{"formula": "PrLuSe3", "sg": "Cmcm", "xc": "r2SCAN+D3", "remark": "4f levels left out", "computed VBM–CBM gap [eV]": 0.71, "observed": "optical gap = 1.56 eV (at an unstated temperature, by diffuse reflectance)"}
{"formula": "anglesite (PbSO₄)", "sg": "Pnma", "xc": "PBE0", "computed Eg^dir [eV]": 6.60}